DFT (r2SCAN) run on ordered In0.2Ga0.8N (Cm), under 3 GPa pressure finished: cell volume per atom = 12 Å^3/atom
hybrid DFT (HSE06) run on LaAlS3 (R-3c), uniaxial strain ∥ [1-100]: -1.5% finished: E_strained − E_unstrained = 0.529 meV atom⁻¹, uniaxial stress σ (positive in tension) = -0.882 GPa
hybrid DFT (HSE06) run on ordered Cu2PbSe0.5S0.5Te2 (Cm) finished: calculated bandgap energy = 0.0 eV
HSE06+D3 run on Hf4SnS9Se (P3m1), at 6 GPa finished: CBM effective mass = 0.49 m_e
DFT (r2SCAN) run on HfCoSi (Pnma), +5.4% shear strain between [001] and [100] finished: calculated bandgap energy = 0.0 eV
vdW-DF2 run on Ni2Ag2Sn3 (Amm2) finished: density of electronic states g(E) within roughly 0.2 eV on either side of the Fermi level = 0.644 states/eV per atom
hybrid DFT (HSE06) run on Ba2ScFeO6 (Fm-3m) finished: largest single-site spin moment (m_max) = 2.839 μB
non-SCC DFTB+LJ (tight binding) run on C9H5N (P-1), (001) biaxial strain, ε = +1.5% finished: calculated bandgap energy = 3.9 eV
hybrid DFT (HSE06) run on Cs2Tl3I2Br3 (C2/m) finished: cell volume per atom = 47 Å^3/atom
DFT (r2SCAN) run on Cu2CdGeSe2Te2 (P1) finished: unit-cell parameter a = 5.975 Å, b-axis lattice constant = 5.987 Å, lattice parameter c = 7.113 Å, density = 5.835 g/cc, mean nearest-neighbour distance = 2.490 Å
AM05 run on ScNi2TaO6 (R3) (remark: doubtful) finished: mh* (harmonic average over directions) = 3.156 m_e
DFT (r2SCAN) run on HfCo2NiSi5 (P3m1), uniaxial strain ∥ [0001]: -0.8% finished: average transverse strain = 0.262 %
DFT (PBEsol) run on Ta6CAs5 (Amm2) finished: density of electronic states g(E) within roughly 0.4 eV on either side of the Fermi level = 0.576 states/eV per atom
v2-sregTM run on Mn2SnPb3 (Fmm2), (001) biaxial strain, ε = +2.4% finished: net magnetic moment μ = 1.1 Bohr magnetons per atom
HSEsol run on Sn3O4 (P21/c), +3% biaxial strain in the (100) plane finished: calculated Eg^dir = 2.992 eV
DFT (PBEsol) run on RhSn2 (Fm-3m) finished: lowest optical phonon frequency at Γ (imaginary shown as negative) = 143.4 1/cm
MGGAC run on carbon dioxide (CO2) (Pnma) finished: mh* (harmonic average over directions) = 4.284 m_e
DFT (r2SCAN) run on Be8CoIrAl2 (P-4m2), under 6 GPa pressure finished: CBM effective mass = 0.36 m_e
DFT (PBEsol) run on AgGe2Te3 (C2/m), Immm order finished: cell volume per atom = 24 Å^3/atom
DFT (PBEsol) run on PbGeAs2 (I-42d) finished: spectral reflectance at 589 nm = 62.24 %, RI at 589 nm = 3.652, Im(ñ) at 589 nm = 4.129, RI at 193 nm = 0.799, Im(ñ) at 193 nm = 2.224
DFT (PBEsol) run on SrLa2PbO6 (R-3) finished: mh* (harmonic average over directions) = 1.137 m_e, median energy of optical excitations = 7.040 eV
DFT (r2SCAN) run on orthorhombic dinickel silicide finished: cell volume per atom = 11 Å^3/atom [experiment: volume = 10.92 Å³/atom (diffraction)]
r²SCAN+rVV10 run on InB3P3As (Cm), under 4 GPa pressure finished: density of electronic states g(E) within roughly 0.2 eV on either side of the Fermi level = 0.035 states/eV per atom
DFT (PBEsol) run on AlBPSb (Pm), -3% biaxial strain in the (001) plane finished: density of electronic states g(E) within roughly 0.2 eV on either side of the Fermi level = 0.204 states/eV per atom, E_strained − E_unstrained = 11.11 meV atom⁻¹, ⟨σ∥⟩ (tension positive) = -3.004 GPa
MACE-MPA-0 (machine-learned potential) run on ordered Si0.5Sn0.5 (P3m1) finished: E_f = 0.1 eV per atom
DFT (PBEsol) run on ordered Mg0.4Cd0.2Zn0.4Se (I-4m2) finished: calculated bandgap energy = 1.4 eV
rVV10 run on C16H24Br4CuN2 (C2) finished: bulk modulus B = 12 GPa
MACE-MPA-0 (machine-learned potential) run on Mn2Pt2Ni5 (C2/m) finished: lowest optical phonon frequency at Γ (imaginary shown as negative) = 64.57 1/cm
DFT (r2SCAN) run on Ir4B (R-3m) finished: density of electronic states g(E) within roughly 0.2 eV on either side of the Fermi level = 0.881 states/eV per atom
DFT (r2SCAN) run on Ti3Pd2PtIn3 (P-62m), uniaxial strain ∥ [0001]: +1.2% finished: unit-cell parameter a = 7.607 Å, lattice parameter c = 3.174 Å, density = 9.354 g/cc, mean nearest-neighbour distance = 2.761 Å, shortest Pd–neighbor distance in the first coordination shell = 2.709 Å, maximum distance from Pd to its first-shell neighbors = 3.174 Å
DFT (r2SCAN) run on Cs3ScBr6 (Fm-3m) finished: E_f = -2.1 eV per atom
DFT (r2SCAN) run on Sr2Ni2As2N (C2/m), uniaxial strain ∥ [001]: +1% finished: maximum distance from As to its first-shell neighbors = 2.392 Å, average transverse strain = -0.213 %